Compound  Symmetry  System  Method  Remark  Result  measured
Sn2SbTaO6  P4/mmm  at 8 GPa  PBE  -  electronic DOS in a window of about ±0.2 eV centered on the Fermi energy 0.229 states/eV per atom  -
MoN2V  R-3m  -  AM05  doubtful  electronic DOS in a window of about ±0.2 eV centered on the Fermi energy 0.838 states/eV per atom; average v_F 3.994 10⁵ m/s  -
rock-salt hafnium(III) nitride  -  -  PBEsol  -  electronic DOS in a window of about ±0.2 eV centered on the Fermi energy 0.297 states/eV per atom; average v_F 11.08 10⁵ m/s; VRH shear modulus G 172.6 GPa; E_VRH 433.0 GPa; elastic stiffness coefficient c11 656.1 GPa; elastic stiffness coefficient c12 112.3 GPa  shear modulus = 202 GPa (cubic), Young's modulus = 498 GPa (rock salt, orientation average from single-crystal elastic constants), C11 = 679 GPa (rock salt), C12 = 119 GPa (295 K, neutron scattering)
BiCrMoSb3  Pm  -  r2SCAN  -  electronic DOS in a window of about ±0.2 eV centered on the Fermi energy 0.343 states/eV per atom; spin polarization P close to the Fermi level -56.53 %; maximum site-projected spin moment 3.492 μB  -
Zr3AlN  Cmcm  -  LDA  -  electronic DOS in a window of about ±0.2 eV centered on the Fermi energy 0.623 states/eV per atom  -
AlCrN2Ti4  P-6m2  ε = +1% along [0001], all other strain components zero  WC  -  electronic DOS in a window of about ±0.2 eV centered on the Fermi energy 0.647 states/eV per atom; spin polarization P close to the Fermi level 1.89 %; maximum site-projected spin moment 2.503 μB  -
ReW3  Immm  ε = +1.6% along [010], all other strain components zero  SCAN  -  electronic DOS in a window of about ±0.2 eV centered on the Fermi energy 0.594 states/eV per atom; average v_F 6.610 10⁵ m/s  -
Mn2PtNi5  P4/mmm  -  revPBE  -  electronic DOS in a window of about ±0.2 eV centered on the Fermi energy 0.943 states/eV per atom; spin polarization P close to the Fermi level 10.59 %; maximum site-projected spin moment 3.260 μB  -
Al2NiRu  P4/mmm  ε_biax = -2% in the (110) plane  PBE  -  electronic DOS in a window of about ±0.2 eV centered on the Fermi energy 0.344 states/eV per atom; average v_F 5.370 10⁵ m/s  -
Mg7Nb  Fm-3m  -  PBE  doubtful  electronic DOS in a window of about ±0.2 eV centered on the Fermi energy 0.391 states/eV per atom  -
ordered Hg0.5Mg0.5Se0.5Te0.5  P4/mmm  -  PBE  -  electronic DOS in a window of about ±0.2 eV centered on the Fermi energy 0.264 states/eV per atom; average v_F 7.541 10⁵ m/s  -
HfZr  P-6m2  +2% biaxial strain in the (0001) plane  PBE  -  electronic DOS in a window of about ±0.2 eV centered on the Fermi energy 0.872 states/eV per atom; average v_F 3.192 10⁵ m/s  -
Al3Rh  Pm-3m  -  r2SCAN  -  electronic DOS in a window of about ±0.2 eV centered on the Fermi energy 0.283 states/eV per atom  -
Fe4Co3Pd  Im-3m  -  PBEsol  -  electronic DOS in a window of about ±0.2 eV centered on the Fermi energy 1.030 states/eV per atom; spin polarization P close to the Fermi level -70.47 %; VRH shear modulus G 49.77 GPa; E_VRH 138.5 GPa; elastic stiffness coefficient c11 221.7 GPa; elastic stiffness coefficient c12 207.2 GPa  -
Bi3Ga2In2Sb  Pm  -  WC  doubtful  electronic DOS in a window of about ±0.2 eV centered on the Fermi energy 0.277 states/eV per atom  -
rock-salt aluminum monophosphide  Fm-3m  -  RPBE  -  electronic DOS in a window of about ±0.2 eV centered on the Fermi energy 0.331 states/eV per atom; average v_F 6.411 10⁵ m/s  -
tetragonal titanium(II) hydride  -  ε_biax = -1.6% in the (001) plane  PBEsol  -  electronic DOS in a window of about ±0.2 eV centered on the Fermi energy 0.514 states/eV per atom; average v_F 2.026 10⁵ m/s; E_strained − E_unstrained 1.810 meV per atom; half-trace of the in-plane stress tensor (compression negative) -1.241 GPa  -
epsilon-Ti2N  P42/mnm  -1.6% biaxial strain in the (001) plane  LDA  -  electronic DOS in a window of about ±0.2 eV centered on the Fermi energy 0.481 states/eV per atom; E_strained − E_unstrained 9.977 meV per atom; half-trace of the in-plane stress tensor (compression negative) -8.409 GPa  -
Hf2S  P63/mmc  -0.75% biaxial strain in the (11-20) plane  PBE  -  electronic DOS in a window of about ±0.2 eV centered on the Fermi energy 0.383 states/eV per atom; E_strained − E_unstrained 1.702 meV per atom; half-trace of the in-plane stress tensor (compression negative) -1.874 GPa  -
fluorite-type Ga2Pt  Fm-3m  ε_biax = +0.8% in the (001) plane  r2SCAN  -  electronic DOS in a window of about ±0.2 eV centered on the Fermi energy 0.358 states/eV per atom; average v_F 11.23 10⁵ m/s; E_strained − E_unstrained 0.596 meV per atom; half-trace of the in-plane stress tensor (compression negative) 0.670 GPa  -
HfSi4TaV2  Pmmm  -  RPBE  -  electronic DOS in a window of about ±0.2 eV centered on the Fermi energy 0.575 states/eV per atom  -
Zr5C2O3  R-3m  on the lattice of Zr5C2N3  PBEsol  -  electronic DOS in a window of about ±0.2 eV centered on the Fermi energy 0.415 states/eV per atom  -
rock-salt zinc monosulfide  Fm-3m  -  PBE  doubtful  electronic DOS in a window of about ±0.2 eV centered on the Fermi energy 0.113 states/eV per atom  -
WN  Fm-3m  -  PBEsol  -  electronic DOS in a window of about ±0.2 eV centered on the Fermi energy 0.630 states/eV per atom; average v_F 8.432 10⁵ m/s; energy relative to wurtzite 334.8 meV per atom  -
CuO (copper monoxide)  P4_2/mmc  -  PBE  -  electronic DOS in a window of about ±0.2 eV centered on the Fermi energy 0.565 states/eV per atom; average v_F 2.917 10⁵ m/s  -
SrAuSi3  I4mm  +1.5% biaxial strain in the (001) plane  revPBE+D3(BJ)  -  electronic DOS in a window of about ±0.2 eV centered on the Fermi energy 0.273 states/eV per atom; half-trace of the in-plane stress tensor (compression negative) 1.960 GPa  -
ordered Pd2Ge0.5Si0.5  C2/m  -  PBE  -  electronic DOS in a window of about ±0.2 eV centered on the Fermi energy 0.480 states/eV per atom  -
C2MoSi  P6_3mc  +2% biaxial (0001) strain at constant perpendicular cell length  LDA  doubtful  electronic DOS in a window of about ±0.2 eV centered on the Fermi energy 0.349 states/eV per atom  -
YZn  Fm-3m  -  PBEsol  -  electronic DOS in a window of about ±0.2 eV centered on the Fermi energy 1.072 states/eV per atom; average v_F 3.444 10⁵ m/s; energy relative to the CsCl-type phase 310.0 meV per atom  -
Cl2HfP2Pt  P2/m  -  PBEsol  -  electronic DOS in a window of about ±0.2 eV centered on the Fermi energy 0.276 states/eV per atom  -
TiWSi4  Amm2  -  RPBE  -  electronic DOS in a window of about ±0.2 eV centered on the Fermi energy 0.556 states/eV per atom  -
ordered Hf0.5Ti0.5TaSi2  Pmm2  -  PBE  -  electronic DOS in a window of about ±0.2 eV centered on the Fermi energy 0.415 states/eV per atom  -